Compound; Space group; Case; Theory; Result; measured
CdMgGe2P4; #82; -; HSE06; E_f -0.28 eV/atom; -
RhSc2O5; #31; -; r2SCAN; "calculated density 4.81 g/cm³; E_compound − E_competing phases 79 meV per atom; crystal binding energy relative to isolated atoms 6.15 eV/atom; D(E_F) 0.13 per eV per atom"; -
Pd5CoGe2Si; #38; -; r2SCAN; "calculated density 9.76 g/cm³; E_compound − E_competing phases 71 meV per atom; crystal binding energy relative to isolated atoms 4.64 eV/atom; D(E_F) 0.14 per eV per atom"; -
RuCr2S5; #15; -; r2SCAN+rVV10; average volume per atom 16.1 A^3/atom; -
Ru4GeAs3; #146; -; r2SCAN; "rigidity modulus 30 GPa; Young's modulus E 83 GPa"; -
CsMgCl3·6H2O; #15; -; HSE06; calculated band gap 6.40 eV; -
AlGaCuPN4; #7; -; r2SCAN; "rigidity modulus 112 GPa; Young's modulus E 285 GPa"; -
Ta5N3; #165; -; r2SCAN; net spin moment 0.00 Bohr magnetons per atom; -
In3Sc3N2O2F20; #1; -; r2SCAN; E_f -2.92 eV/atom; -
SnHgK2Te4; #121; -; r2SCAN+rVV10; net spin moment 0.00 Bohr magnetons per atom; -
Ca2C2O6; #12; -; r2SCAN; calculated band gap 2.04 eV; -
PdFeTeO6; #149; -; r2SCAN+U; E_f -1.08 eV/atom; -
MnScC2; #194; double counting: fixed, bands: r2scan, kelvin: 600; r2SCAN+DMFT at 600 K with a fixed double counting, paramagnetic; "paramagnetic DMFT band gap 0.0 eV; maximum root-mean-square z component of the instantaneous local moment in DMFT 2.28 μ_B"; -
FeNiSmCaO6; #2; -; r2SCAN+U; average volume per atom 10.9 A^3/atom; -
Fe2HfLa; #10; -; r2SCAN; average volume per atom 20.4 A^3/atom; -
AgBS2; #122; temperature: 300; Boltzmann equation in PET-MAD, on a structure that the potential relaxed and DFT didn't; "mean lattice thermal conductivity κ_L at 300 K (BTE, machine learning potential) 2.14 W/(m·K); lattice contribution to the thermal conductivity at 300 K, maximum over all directions (Boltzmann transport, machine-learnt potential) 2.26 W/(m·K); phonon thermal conductivity κ_ph in the direction where it is lowest, from the Boltzmann equation with an ML potential at 300 K 1.89 W/(m·K); κ_L,max/κ_L,min at 300 K (MLIP, BTE) 1.20; average isotopically pure lattice thermal conductivity at 300 K (BTE, machine-learning potential) 2.19 W/(m·K); average phonon linewidth-to-frequency ratio at 300 K from the Boltzmann transport equation with a machine-learned interatomic potential 3.27 %"; -
Ca5GeP2; #194; -; r2SCAN; net spin moment 0.00 Bohr magnetons per atom; -
chromia (Cr2O3); #155; -; the RPA on the spins' coupling (on r2SCAN+U's orbitals); E_AFM − E_FM (RPA) -86 meV per magnetic atom; -
Ti3Nb2Mn5; R3m; -; r2SCAN; net spin moment 0.00 Bohr magnetons per atom; -
manganese(II) bromide (MnBr2); #147; -; r2SCAN+U+rVV10; calculated band gap 3.43 eV; MnBr2 (P-3m1): band gap = 5.1 eV (film, 2 layers, 1.7 K, scanning tunnelling spectroscopy)
ZrMnGeN3; #5; -; r2SCAN; average volume per atom 12.2 A^3/atom; -
Al4NiCo2; #139; -; r2SCAN; altermagnetic (AM) stabilisation energy ΔE = min(E_non-AM) − min(E_AM) -4.5 meV per magnetic atom; -
GaFe2Ge; #123; -; r2SCAN; "largest local moment 2.65 μ_B; saturation magnetisation μ_0M_s 0.00 T; modulus of the electron spin polarization P(E_F) 0.00 %; ferromagnetic stabilization energy relative to the lowest competing magnetic order -34.2 meV per magnetic atom"; -
NbCrYO7; #2; -; r2SCAN+rVV10; calculated minimum vertical gap between the valence and conduction bands 2.95 eV; -
Cu9Ge; P-1; -; r2SCAN; average volume per atom 11.8 A^3/atom; -
ZrTi2Ni3As; P1; no spin; r2SCAN; "calculated density 7.23 g/cm³; crystal binding energy relative to isolated atoms 5.13 eV/atom; D(E_F) 0.702 per eV per atom"; -
Pt2CoMo; #139; -; r2SCAN; average volume per atom 14.3 A^3/atom; -
Ni3Rh5; P-6m2; double counting: fixed, bands: r2scan, kelvin: 600; r2SCAN+DMFT at 600 K with a fixed double counting; magnetic-ion share of the DMFT DOS at the gap edge where that share is smaller (0 if gapless or if a wide band sets the gap) 0.00 %; -
Mn3PdC; Pm-3m; -; r2SCAN; average volume per atom 12.7 A^3/atom; -
Al3ScO6; #164; -; r2SCAN; E_f -3.13 eV/atom; -
Co3NiSn2; P4/mmm; -; r2SCAN; "calculated density 9.50 g/cm³; E_compound − E_competing phases 335 meV per atom; crystal binding energy relative to isolated atoms 3.96 eV/atom; D(E_F) 0.43 per eV per atom"; -
InPtSi2; #129; -; r2SCAN; E_f -0.20 eV/atom; -